Computed values

orthorhombic SrNbO3 [#74] by AM05 -> calculated energy band gap 0.0 eV
rhombohedral YAlO3 [#155], at 6 GPa by HSE06 -> calculated energy band gap 6.0 eV
PtZnO2 [P4/nmm], -2.25% biaxial strain in the (001) plane, other dimensions held by SCAN (remark: doubtful: the result may have an error that comes from the set-up or the analysis) -> electron band mass 0.36 m0
hexagonal WCoGe [#189] by PET-OMat-S (machine-learned potential) -> cell volume per atom 14 A^3/atom
tetragonal TiSi4C5 [#119] by PBE (remark: doubtful) -> electron band mass 1.85 m0
orthorhombic HfNb7N8 [#65] by PET-OMAD-S (machine-learned potential) -> G_Hill 136.3 GPa, Young's modulus E in the Hill approximation 354.8 GPa, Hill-averaged Poisson ratio 0.301, longitudinal sound speed in the polycrystalline material 7.216 km/s, aggregate shear-wave velocity VS 3.850 km/s, Debye temperature from elastic constants 582.6 K
rhombohedral Li8PbO6 [#148], +2.25% shear strain between [1-100] and [0001] by PET-MAD-S 1.6 (machine-learned potential) -> ΔE vs. the undeformed cell 0.825 meV/atom, σ_shear 1.310 GPa
orthorhombic Au2AgSn [#38], +4.5% uniaxial strain along [001], other dimensions held by PBEsol -> near-Fermi-level density of states (DOS, window half-width ≈ 0.2 eV) 0.296 states/eV per atom, ΔE vs. the undeformed cell 12.15 meV/atom, axial stress under uniaxial loading (tensile positive) 4.290 GPa
L10 FePd by AM05 -> net magnetic moment μ 1.6 μB/atom; vs observed: FePd (disordered fcc, Fm-3m): saturation moment per atom 1.5 μB (298 K, atomically disordered)
RuCoAl2 [P4/mmm] by SevenNet-0 (machine-learned potential) -> G_Hill 55.81 GPa, Young's modulus E in the Hill approximation 152.8 GPa, elastic stiffness coefficient c11 253.3 GPa, elastic stiffness coefficient c12 169.6 GPa, elastic stiffness coefficient c13 168.2 GPa, elastic stiffness coefficient c33 232.1 GPa
trigonal Hg3Cd3SeTe5 [#156] by LDA -> cell volume per atom 33 A^3/atom
orthorhombic Na9Pb4 [#63] by r²SCAN -> cell volume per atom 29 A^3/atom
orthorhombic MgZn6O7 [#44], +2% biaxial strain in the (001) plane by MACE-MPA-0 (machine-learned potential) -> ΔE vs. the undeformed cell 2.995 meV/atom, average in-plane stress (tensile positive) 1.865 GPa
monoclinic TiTa2NbC4 [#10] by PBE -> cell volume per atom 11 A^3/atom
monoclinic SnSi2O6 [#5] by r²SCAN0 -> calculated Eg (direct) 6.604 eV
monoclinic SiGe [#8], +1% biaxial strain in the (001) plane by PBE -> cell volume per atom 22 A^3/atom
LiNbO3-type ZnTiO3 [R3c], +0.5% uniaxial strain along [1-100] by PBE -> average transverse strain -0.171 %
Ge3BiGaTe6 [R3m] by rev-vdW-DF2 (remark: doubtful: the average over energy may be far from the value at the Fermi level itself, and can even change the other way) -> near-Fermi-level density of states (DOS, window half-width ≈ 0.4 eV) 0.367 states/eV per atom
matlockite-type SrFCl, -2.4% biaxial strain in the (001) plane by PBE -> ΔE vs. the undeformed cell 5.097 meV/atom, average in-plane stress (tensile positive) -1.706 GPa
24R-SiC [#160] by vdW-DF-C09 -> calculated energy band gap 1.7 eV; vs observed: band gap 2.73 eV (24R, indirect, exciton energy gap (exciton binding energy not added), low temperature, optical absorption and luminescence)
rhombohedral Bi2Sb2Se3Te3 [#160], -2% uniaxial strain along [1-100] by PBE+D3(BJ) -> calculated Eg (direct) 0.229 eV
IrCoNi2Si4 [Pm], -1.2% biaxial strain in the (001) plane by PBEsol -> cell volume per atom 12 A^3/atom
monoclinic InGaP2 [#8], -1% biaxial strain in the (001) plane by PBEsol -> calculated energy band gap 1.0 eV; vs observed: unstrained InGaP2 (alloy, F-43m): band gap 1.9 eV (295 K)
rhombohedral ScBi2TiO6 [#146], -4.5% biaxial strain in the (0001) plane by PBEsol -> near-Fermi-level density of states (DOS, window half-width ≈ 0.2 eV) 0.528 states/eV per atom
Cd2ZnCl6, sheet, +1.2% biaxial strain in its plane by PBE+D3 -> calculated energy band gap 4.0 eV
orthorhombic CsNiVF6 [#74] by PBE+U -> maximum local spin moment 1.890 μB
monoclinic ZrSSe [#12], +0.75% uniaxial strain along [010] by PET-OMat-S+D3(BJ) (machine-learned potential) -> lowest optical phonon frequency at Γ (imaginary shown as negative) 67.61 cm-1
rhombohedral CrAl2B6 [#166] by MACE-MPA-0 (machine-learned potential) -> bulk elastic modulus 278 GPa
trigonal Hf3Zr2S5Te5 [#156], +0.5% biaxial strain in the (0001) plane by PBE+D3(BJ) (remark: doubtful) -> near-Fermi-level density of states (DOS, window half-width ≈ 0.4 eV) 0.252 states/eV per atom
ZrTiC2 [P4/mmm] by PBEsol (remark: doubtful: it includes the strain energy of another functional's geometry) -> ΔHf -0.8 eV per atom
monoclinic MgCd5S3Te3 [#6], +1.2% biaxial strain in the (001) plane by PBE -> cell volume per atom 30 A^3/atom
trigonal PdNiIn3 [#156] by WC -> near-Fermi-level density of states (DOS, window half-width ≈ 0.2 eV) 0.307 states/eV per atom